First-principles data

We ran MACE-MPA-0 (machine-learned potential) on the (001) surface of PdNiSi2 [P21/m] (5.8 Å film) and found that its surface energy per unit area is 1.5 J m-2.
When trigonal PdTeSe [#156] is calculated with DFT (PBE), the unit-cell edge length a is 3.957 Å and the lattice parameter c is 5.019 Å.
When a nanosheet of rhombohedral Na2H6SnO6 [#148] (2-layer-thick film) is calculated with PBE0@PBE, the theoretical E_g^dir is 6.213 eV.
We ran DFT (PBEsol) on tetragonal HfZr2SiO8 [#82] and found that its theoretical widest DOS gap near the Fermi level E_F is 4.151 eV and its theoretical ε(lowest unoccupied) − ε(highest occupied) is 4.151 eV.
When MoSi2-type Hf2Cu(1 1 0) surface [#139] (4.4 Å thick film) is calculated with r2SCAN+rVV10, the WF is 4.2 eV.
We ran PBE+D3(BJ) on orthorhombic SbSeI [#62] and found that its CBM effective mass is 0.26 m0.
When the (111) surface of Au [Fm-3m] (7.2 Å film) is calculated with DFT-LDA, the WF is 5.6 eV. When the (111) surface of Au (Fm-3m) is measured, the work function is 5.5 eV ((111) face, two-photon photoemission).
We ran DFT (PBE) on a neutral Hf vacancy (site 2 of 2) in Hf3TiC4 [R-3m] (32-atom cell, from the pure elements) and found that its ΔE_f is 9.4 eV.
We ran PBE0@PBE on cubic C [#227] and found that its theoretical bandgap is 5.9 eV. In experiments on it, the band gap is 5.5 eV (diamond, bulk).
When a neutral O interstitial in In2Ga4P3Sb3 [Pmm2] (24-atom cell) is calculated with DFT (r2SCAN), the D(E) averaged from about 0.4 eV below to about 0.4 eV above E_F is 0.027 states/eV per atom.
When orthorhombic Ti3CoPd2Ge3(0 1 0) surface [#38] (17.2 Å thick film) is calculated with DFT (r2SCAN), the surface energy per unit area is 2.1 J m-2.
We ran LAK on the (100) surface of In3AsSb2 [I-4m2] (9.2 Å film) and found that its electron affinity (EA) is 3.9 eV.
When monoclinic KAgSb2S4(1 0 0) surface [#5] (6.8 Å thick film) is calculated with PBE+D3, the theoretical E_g^dir is 1.685 eV.
We ran MACE-MPA-0+D3(BJ) (machine-learned potential) on rhombohedral MoSeTe [#160] and found that its single-crystal elastic constant C44 is 14.02 GPa and its Voigt-Reuss-Hill Poisson ratio ν_VRH is 0.283.
We ran DFT (PBEsol) on orthorhombic Ta2O5 [#65] and found that its mean atomic volume is 14 Å³/atom. When Ta2O5 (Pmmm) is measured, the volume is 12.73 Å³/atom (diffraction).
We ran PET-MAD-S 1.6 (machine-learned potential) on a neutral Mo antisite on the Nb site in tetragonal Nb2W2Mo [#139] (25-atom simulation cell, with respect to the elemental phases) and found that its ΔE_f is 0.2 eV.
When rhombohedral Zn2SSe [#160] is calculated with DFT (PBEsol), the unit-cell edge length a is 3.887 Å, the lattice parameter c is 19.06 Å, the ρ is 4.828 g/cm3, the nearest-neighbor distance averaged over all atoms is 2.350 Å and the minimum nearest-neighbour distance is 2.317 Å.
We ran DFT (PBE) on a substitutional Hf impurity at the Nb site in rhombohedral TiNbRu4Al2 [#166] (1/4 substitution) (remark: doubtful: it includes the strain energy of another functional's geometry) and found that its substitution energy is -0.2 eV.
We ran DFT (PBE) on a neutral Si-site vacancy in thortveitite-type In2Si2O7 (33-atom simulation cell) and found that its theoretical widest DOS gap near the Fermi level E_F is 1.364 eV and its theoretical ε(lowest unoccupied) − ε(highest occupied) is 0.267 eV.
When fcc Sn(1 1 1) surface (13.7 Å thick film) is calculated with DFT (PBEsol), the surface energy per unit area is 0.4 J m-2. In the lab, Sn (I41/amd) shows a mean surface energy of 0.685 J/m² (in Sn vapour, wire stretching).
When orthorhombic GaB2As3(1 1 0) surface [#36] (16.1 Å thick film) is calculated with HSEsol, the theoretical E_g^dir is 1.879 eV.
We ran DFT-LDA on cubic VCoSi [#216] (remark: doubtful: it includes the strain energy of another functional's geometry) and found that its formation energy per atom is -0.6 eV per atom.
We ran DFT-LDA on a (110)-oriented slab of SnPbS2 (thickness ≈ 12 Å, indexed as {100} in the underlying cubic cell) and found that its electron affinity (EA) is 3.5 eV.
We ran DFT (PBE) on InAlO3 [R3c] and found that its modulus of rigidity (Hill average) is 94.09 GPa, its Young's modulus (Voigt–Reuss–Hill average) is 237.8 GPa, its single-crystal elastic constant C11 is 350.9 GPa, its single-crystal elastic constant C12 is 143.4 GPa, its single-crystal elastic constant C13 is 81.40 GPa and its single-crystal elastic constant C33 is 242.3 GPa.
When monoclinic AlBSbAs [#6] is calculated with DFT (r2SCAN), the ΔE_mix vs. R3m B2SbAs and R3m Al2SbAs is 208.2 meV per atom.
When trigonal In3AlN4 [#156] is calculated with B3LYP, the theoretical bandgap is 1.8 eV.
We ran DFT (PBE) on hexagonal CaGa2 [#194] and found that its unit-cell edge length a is 4.519 Å and its lattice parameter c is 7.382 Å. As measured, it has a = 4.471, c = 7.392 Å (Guinier powder XRD).
We ran PBE+D3(BJ) on monoclinic P2S3 [#12] and found that its formation energy per atom is -0.1 eV per atom. As measured, P2S3 (phase not stated) has a formation enthalpy of -0.167 eV/atom (298 K).
We ran PET-OMat-S (machine-learned potential) on a neutral N-site vacancy (next to 1 Al) in trigonal In2YAlN4 [#156] ((0001) biaxial strain ε = +1.5% (indexed on the ordered crystal's axes), 32 atoms per cell, elemental reference states) and found that its ΔE_f is 3.1 eV.
When a substitutional Sb impurity at the Se site (site 5 of 8) in trigonal TaWMo2Se8 [#156] (1/24 substitution) is calculated with PBE+D3(BJ), the substitution energy is 1.9 eV.
We ran r2SCAN+D3(BJ) on a sheet of CdCl2 [R-3m] (1 layer) and found that its IP is 8.4 eV.
We ran PBE+D3(BJ) on a nanosheet of orthorhombic As [#64] (2-layer-thick film) (remark: doubtful) and found that its D(E) averaged from about 0.2 eV below to about 0.2 eV above E_F is 0.043 states/eV per atom.